Computed values

1. Ni2Mo3O8 (P6_3mc), compare: mixture: DFT-LDA calculated LDA band gap 0.00 eV; vs experiment: band gap = 1.7 eV (polar hexagonal A2Mo3O8 (kamiokite type), single crystal, optical transmittance)
2. AcAuN (C2/m), compare: mixture: DFT-LDA calculated LDA band gap 0.00 eV
3. Ba2Cu3O4Br2 (I4/mmm), compare: mixture: DFT-LDA calculated LDA band gap 0.00 eV
4. LaPtCd2 (Cmcm), compare: mixture: DFT-LDA calculated LDA band gap 0.00 eV